First-principles data

PBE+D3(BJ) predicts that rhombohedral Sb2SeTe2 (R3m) (+1.6% (0001) biaxial strain, out-of-plane dimension fixed) has an average nearest-neighbor distance of 2.975 Å, a minimum distance from Te to its nearest neighbors of 3.005 Å and a first-shell Te bond distance (max.) of 3.193 Å.

DFT (LDA) predicts that GeSi3 (P3m1) (-1% biaxial strain in the (10-10) plane) (remark: without LO-TO splitting) has a highest phonon wavenumber at q = 0 (without LO–TO splitting) of 503 cm-1. In the lab, Si0.75Ge0.25 (diamond-type random alloy, Fd-3m) shows a highest zone-centre phonon of 502 cm⁻¹ (film, 300 K, Raman scattering).

DFT-PBE gives a sheet of Cu2Sb2Se5 a WF of 5.0 eV.

DFT-PBEsol gives orthorhombic HZO (HfZrO4) (Pmmn) (+3% [010] uniaxial strain) an average volume per atom of 11 Å^3/atom.